Computed values

| Formula | Symmetry | System | Method | Remark | Result | experimental value |
|---|---|---|---|---|---|---|
| ScGa2BN4 | P3m1 | - | DFT-PBE | - | calculated bandgap 2.13 eV | - |
| Pb2TiHfO6 | P4/mmm | - | DFT-PBEsol | doubtful | electron effective mass m* 0.75 m₀ | - |
| Ba2ZrTiO6 | I4mm | keeping the Pb2ZrTiO6 lattice | DFT-PBE | - | mean nearest-neighbour distance 2.127 angstrom; mean distance between the barium site and the 4 closest atoms 2.839 angstrom | - |
| Sr2HfTiO6 | P4mm | - | DFT-PBEsol | - | orientationally averaged effective hole mass (harmonic average) 1.241 m₀ | - |
| cubic silver(I) oxide | - | biaxial ε∥ = -1%, (001) plane | SCAN | - | calculated bandgap 0.22 eV | unstrained Ag2O (Pn-3m): band gap = 1.34 eV (powder, UV-Vis diffuse reflectance) |
| YScIn2N4 | P2/m | - | revPBE | doubtful | orientationally averaged effective hole mass (harmonic average) 0.425 m₀ | - |
| indium suboxide (In2O) | Pn-3m | - | DFT-PBEsol | - | density of states within about 0.2 eV of the Fermi energy 0.518 states/eV per atom | - |
| sodium manganese dioxide (NaMnO2) | P2/c | - | DFT-PBEsol | - | volume per atom 10.6 A^3/atom | NaMnO2 (C2/m): volume = 10.70 Å³/atom (diffraction) |